Calculated properties

monoclinic ScV3O9 (scandium vanadium oxide) in C2/c, (10-1) face by r2SCAN+rVV10 => surface formation energy 0.79 J/m²
Cu2MnF6 in C2/m by r2SCANh => calculated energy gap 1.32 eV
Sc2Ti3O9 in Cmc21 by r²SCAN => heat of formation -3.50 eV per atom
orthorhombic Ba2PbTiO6 (barium lead titanium oxide) in Amm2, (120) face by r²SCAN => surface formation energy 1.10 J/m²
Sc2IrO6 in P42/mnm by HSE06 => calculated smallest direct band-gap energy Eg,dir 1.58 eV
cubic BaSrZnGe (barium strontium zinc germanide) in F-43m by r²SCAN => elastic shear modulus 23 GPa, Young's modulus 57 GPa
cubic NaLiPdH6 (sodium lithium palladium hydride) in F-43m by r2SCAN+rVV10 => elastic shear modulus 20 GPa, Young's modulus 50 GPa
rhombohedral Cs2NaCoPd3Te6 in R-3m by r²SCAN => net magnetic moment μ 0.00 μB per atom
rhombohedral RuBe3AlB (ruthenium beryllium aluminum boride) in R3m by HSE06 with spin-orbit coupling where it matters, at 300 K => electron density-of-states effective mass (HSE06) 0.63 m_e
monoclinic Ca12Al8Sb15As(100) surface in Pm by r²SCAN => surface formation energy 0.64 J/m²
rhombohedral Co3RhSn3Ge3Te6 in R3 by strained cells' levels (r2SCAN, without spin-orbit coupling) => electron deformation potential 2.5 eV
orthorhombic Cu2ZnSnSe2S2 in Fmm2 by r²SCAN => V/N 21.4 A^3/atom
trigonal Ti3VAl2N2 (titanium vanadium aluminum nitride) in P3m1 by GGA-PBEsol => ρ_calc 4.60 g/cc, energy above the convex hull of competing phases 11 meV atom⁻¹, N(EF) 0.56 per eV per atom
Ca2Ga2O5 in Pbca by HSE06 => heat of formation -2.48 eV per atom
rhombohedral KInS2 (potassium indium sulfide) in R-3m by r2SCAN+rVV10 => elastic shear modulus 28 GPa, Young's modulus 72 GPa
trigonal KBe2AlO4 (potassium beryllium aluminum oxide) in P-3m1 by r²SCAN => heat of formation -2.71 eV per atom
Mo4O7F in P1 by r²SCAN => elastic shear modulus 111 GPa, Young's modulus 288 GPa
Ti10O13N3 in Cmcm by r²SCAN => V/N 11.1 A^3/atom
rocksalt PbTe by r2SCAN+rVV10 => V/N 34.3 A^3/atom [experimental value: volume = 33.36 Å³/atom (120 K, diffraction)]
orthorhombic RbBa3O2 (rubidium barium oxide) in Cmcm, (110) face by r²SCAN => WF 2.12 eV
trigonal ZnGe2F6(10-13) surface in P-3 by r²SCAN (remark: perhaps lowered by a distortion) => surface formation energy 0.07 J/m²
hexagonal ordered Mg0.6Hg0.1Zn0.3 in P63mc by r²SCAN => width of the spectral range with hyperbolic behavior 0.00 eV, metric chroma (C*) 1, L* 92, a* 0.00, CIELAB b* 1, minimum plasma energy over polarizations 4.29 eV
MgAl2SiN4 in P21 by r2SCAN+rVV10 => lattice thermal conductivity κa at 300 K from r2SCAN BTE calculations 91.98 W/m-K, component of the lattice thermal conductivity tensor along b at 300 K (DFT-r2SCAN, BTE) 104.46 W/m-K, κL along c at 300 K (r2SCAN-BTE) 92.45 W/m-K, phonon mean free path at 50% cumulative lattice thermal conductivity at 300 K (BTE, r2SCAN) 333.1 nm, isotropic average of the lattice thermal conductivity tensor at 300 K without isotopic disorder (phonon Boltzmann equation, r2SCAN meta-GGA) 99.77 W/m-K, 4ph scattering rate Γ_4ph normalised by the total rate for heat-carrying modes at 300 K (BTE with r2SCAN force constants) 1.7 %
triclinic Ga3OCl5 in P-1 by r2SCAN+rVV10 => bulk modulus 13 GPa